Q: What does r2SCAN meta-GGA give for Al2Pd3Zn [P4/mmm]?
A: The volume is 14 Å³ per atom.

Q: What does r²SCAN+U+rVV10 give for LiMnH4P4O14 [P-1]?
A: The mean Bader basin volume (Li) is 4.0 Å³, the mean Bader basin volume (Mn) is 7.8 Å³, the mean Bader basin volume (H) is 1.2 Å³, the mean Bader basin volume (P) is 2.8 Å³ and the mean Bader basin volume (O) is 15.8 Å³.

Task: estimate the r²SCAN+U+rVV10 result for Br6ClSV3 [Cm].
Answer: mean Bader charge (V) 1.62 e, mean Bader charge (S) -0.92 e, mean Bader charge (Br) -0.54 e and mean Bader charge (Cl) -0.68 e

Task: estimate the r²SCAN+SOC result for AlNOSr [Pca21].
Answer: valence spin splitting 7 meV and conduction spin splitting 0.00 meV

Task: estimate the r2SCAN meta-GGA result for Ga2PdZr [Pnma].
Answer: electrons per atom (filled shells, Ga 4p) 2.3 and band centre from the Fermi level (filled shells, Ga 4p) -3.63 eV

Task: estimate the r2SCAN meta-GGA result for Co4IrNi4 [C2/m].
Answer: states at Fermi level with spin-orbit coupling 0.93 per eV per atom and cohesive energy with spin-orbit coupling 4.79 eV/atom

Task: estimate the HSE06 hybrid DFT result for FeLi2O6Os [R3].
Answer: computed gap of one spin 2.43 eV

Q: What does r²SCAN+rVV10 give for C15H9BrCl2O [P-1]?
A: The nearest neighbours (C–H) is 1.08 Å, the nearest neighbours (C–O) is 1.23 Å, the nearest neighbours (C–C) is 1.35 Å, the nearest neighbours (C–Cl) is 1.72 Å and the nearest neighbours (C–Br) is 1.89 Å.

Task: estimate the r²SCAN+rVV10 result for BrTe2Tl5 [I4/mcm].
Answer: mean Bader charge (Tl) 0.43 e, mean Bader charge (Te) -0.74 e and mean Bader charge (Br) -0.68 e

Q: What does r2SCAN meta-GGA give for BaGd2O5Pt [P4/mbm]?
A: The hole mass (in the ab plane) is 5.0 m_e and the hole mass (along c) is 1.1 m_e.

Task: estimate the r2SCAN meta-GGA result for O8SnTi3 [P2].
Answer: distance to the next valence band 0.06 eV

Task: estimate the r2SCAN meta-GGA result for Al4Ni5Zn [P4/mmm].
Answer: interband ε2 (0.5 eV) 50, interband ε2 (0.75 eV) 14, interband ε2 (1 eV) 7.0, interband ε2 (1.25 eV) 7.0, interband ε2 (1.5 eV) 6.9 and interband ε2 (2 eV) 7.4

Task: estimate the r²SCAN+rVV10 result for RbLiUS3 [Cmcm].
Answer: energy of formation -1.7 eV per atom

Q: What does r²SCAN+U+rVV10 give for LiTl2MnCl5 [Cmc21]?
A: The hole mass (along c) is 1.1 m_e, the hole mass (along a) is 1.1 m_e and the hole mass (along b) is 8.4 m_e.

Task: estimate the r2SCAN meta-GGA result for MgRhAs [P4/nmm].
Answer: electrons per atom (filled shells, Rh 4d) 8.4, band centre from the Fermi level (filled shells, Rh 4d) -3.11 eV, electrons per atom (filled shells, As 4s) 1.7, band centre from the Fermi level (filled shells, As 4s) -12.14 eV, electrons per atom (filled shells, As 4p) 4.1 and band centre from the Fermi level (filled shells, As 4p) -4.40 eV

Task: estimate the r2SCAN meta-GGA result for Cu2Li2S4U [C2/m].
Answer: mean Bader charge (Li) 0.91 e, mean Bader charge (Cu) 0.45 e, mean Bader charge (U) 2.00 e and mean Bader charge (S) -1.18 e

Task: estimate the r2SCAN meta-GGA result for CoCu2Pt3 [Cmmm].
Answer: electrons per atom (filled shells, Co 3d) 7.6, band centre from the Fermi level (filled shells, Co 3d) -2.81 eV, electrons per atom (filled shells, Pt 5d) 9.1, band centre from the Fermi level (filled shells, Pt 5d) -3.34 eV, electrons per atom (filled shells, Cu 3d) 9.7 and band centre from the Fermi level (filled shells, Cu 3d) -2.46 eV

Task: estimate the r²SCAN shifted to the HSE06 gap result for Ag7F31Zr6 [R-3].
Answer: refractive index at long wavelengths 1.67, electronic permittivity 2.78, refractive index at 589 nm 1.68, birefringence at long wavelengths 0.012, birefringence at 589 nm 0.013 and Abbe number 61

Task: estimate the r2SCAN meta-GGA result for ThOS (thorium oxysulfide) [P4/nmm].
Answer: electrons per atom (filled shells, S 3p) 4.6 and band centre from the valence band top (filled shells, S 3p) -1.83 eV

Q: What does r²SCAN+rVV10 give for CsLiMnTe2 [I-4m2]?
A: The field gradient Vzz (Cs) is -2.23 ×10²¹ V/m², the field gradient's asymmetry (Cs) is 0.00, the quadrupole coupling size (Cs) is 0.185 MHz, the highest NQR line (Cs) is 0.040 MHz, the field gradient Vzz (Li) is 0.00 ×10²¹ V/m² and the field gradient Vzz (Mn) is 1.28 ×10²¹ V/m².

Q: What does r²SCAN+rVV10 give for layered monoclinic germanium diselenide?
A: The bulk modulus is 14 GPa.

Q: What does r²SCAN+rVV10 give for HgS (mercury sulfide) [Pm-3n]?
A: The mean Bader basin volume (Hg) is 26.9 Å³ and the mean Bader basin volume (S) is 28.2 Å³.

Task: estimate the r2SCAN meta-GGA result for CaNi6Si4 [P-6m2].
Answer: nearest neighbours (Ni–Si) 2.29 Å and nearest neighbours (Ca–Si) 2.89 Å

Task: estimate the r2SCAN meta-GGA result for CaGaGePt2 [P4/nmm].
Answer: resistivity times mean free path along worst axis 34.2 ×10⁻¹⁶ Ω m²

Task: estimate the r2SCAN meta-GGA result for AgAl4La5 [P4/mmm].
Answer: states at the Fermi level 0.50 per eV per atom

Q: What does r2SCAN meta-GGA give for CoH4Y [Cmcm]?
A: The hole mass (along c) is 0.19 m_e, the hole mass (along a) is 0.43 m_e and the hole mass (along b) is 0.44 m_e.

Task: estimate the r²SCAN+rVV10 result for Ag3BO3 (silver orthoborate) [P63/mmc].
Answer: absorption of a small sphere in water (400 to 700 nm) 6.2 μm²/μm³ and absorption of a small sphere in water (700 to 1350 nm) 2.6 μm²/μm³

Q: What does r²SCAN+rVV10 give for GaBi (gallium bismuthide) [Cmcm]?
A: The reflectance (450 nm) is 84 %, the reflectance (550 nm) is 86 %, the reflectance (633 nm) is 87 % and the reflectance (650 nm) is 87 %.

Q: What does r²SCAN+rVV10 give for C24H16N2 [Cm]?
A: The volume is 9 Å³ per atom.
In experiments on C24H16N2 (Cm), the volume is 9.63 Å³/atom (120 K, diffraction).

Task: estimate the r2SCAN meta-GGA result for AlAu4LaSc2 [R-3m].
Answer: energy of formation -0.8 eV per atom

Task: estimate the r2SCAN meta-GGA result for Al3CsF12K2 [R-3m].
Answer: nearest neighbours (Al–F) 1.75 Å, nearest neighbours (K–F) 2.62 Å and nearest neighbours (Cs–F) 2.81 Å

Q: What does r²SCAN+rVV10 give for DyNaTe2 [R-3m]?
A: The volume is 31 Å³ per atom.